Calculated properties

formula, symmetry, functional, enthalpy of formation [eV/atom], measured
perovskite NaNiF3, -, r2SCAN+U, -2.61, -
PON, R3m, PBE, -1.09, "PON (alloy, I-42d): formation enthalpy = -371.7 kJ/mol, or -1.284 eV/atom (298 K, high-temperature solution calorimetry in sodium molybdate melt)"
Cs3FeO4, P212121, r2SCAN+U, -1.51, -
C2N2S, Cmce, r2SCAN+D4, 0.66, -